## TaRuRhCo (Pmmm), at 5 GPa
PBE results
cell volume per atom: 14 Å³ per atom

## ZrPI, sheet
r2SCAN results
remark: doubtful
ionisation energy: 6.9 eV

## K2Ca2AsP (P4mm, No. 99)
PBE results
elastic modulus C33: 38.44 GPa
elastic modulus C44: 5.95 GPa
Poisson's ratio (Voigt–Reuss–Hill average): 0.297
isotropic aggregate V_P: 4.124 km/s
polycrystalline shear wave velocity: 2.215 km/s
Debye temperature from elastic constants: 229.8 K

## CuGaSTe (R3m, No. 160), [0001] axis strained uniaxially by +2%
PBE results
remark: doubtful: so small a gap may close between the k-points
computed energy band gap: 0.0 eV

## Sn2GeSeTe2 (P3m1, No. 156)
PBEsol results
formation enthalpy: -0.3 eV per atom

## CdZnSe2 (P3m1, No. 156)
GLLB-SC results
computed minimum direct energy gap: 1.610 eV
expt.: CdZnSe2 (alloy, F-43m): band gap = 2.1 eV (experimental value quoted from Adachi's 2009 compilation)

## In6TeSe2S3 (Cm, No. 8)
PBE+D3(BJ) results
computed minimum direct energy gap: 0.401 eV

## GeTiO4 (F-43m, No. 216)
PBE results
ε(0): 5

## CsCl-type YCu
optB86b-vdW results
electronic DOS in a window of about ±0.2 eV centered on the Fermi energy: 0.591 states/eV per atom
avg. Fermi velocity v_F: 5.794 10⁵ m/s

## Pb3SnTi2O9 (P-3m1, No. 164)
HSE06 results
computed energy band gap: 3.6 eV

## SnPt2S6 (P-31m, No. 162), biaxially strained by +2% in the (0001) plane, cell otherwise fixed
GLLB-SC results
computed minimum direct energy gap: 1.432 eV

## SnSi7 (Pm, No. 6), in the GeSi7 lattice
HSE06 results
computed energy band gap: 0.4 eV